DFT results

Formula, Space group, Functional, Volume per atom [Å^3/atom], measured
Al₃PAs₂, Cm, GGA-PBE, 22.6, -
NbSi₂C₃, Cmc2₁, MACE-MPA-0 (machine-learned potential), 11.7, -
Pt₂CoNiGa₃Al₃, Pm, DFT-LDA, 14.3, -
AlBN₂, R3m, SevenNet-0 (machine-learned potential), 8.2, -
HfTiO4, P21/m, MACE-MPA-0 (machine-learned potential), 11.9, -
ScCu₂InO₄, P3̄m1, DFT-LDA, 12.7, -
GaAlSb2, Pmc21, SevenNet-0 (machine-learned potential), 30.2, -
tetragonal lanthanum dicarbide, -, MACE-MPA-0 (machine-learned potential), 17.2, volume 16.95 Å³/atom (diffraction)
Ti₂MoAl, Fm3̄m, DFT-LDA, 15.0, -
SnGe₂S₆, C2, GGA-PBE, 25.8, -
ordered Al₀.₅Ga₀.₅P, P4̄m2, PBEsol+D3, 20.3, -
Si7C, P-43m, PET-MAD-S 1.6 (machine-learned potential), 17.2, -
Bi₂Sb₂SeTe₅, Pm, PBE+D3(BJ), 31.8, -
Y4InN5, Immm, GGA-PBEsol, 13.9, -
VNbN₂, P3m1, GGA-PBE, 12.0, -
zinc-blende InAs, F-43m, PET-OMat-S (machine-learned potential), 29.7, volume 27.79 Å³/atom (diffraction)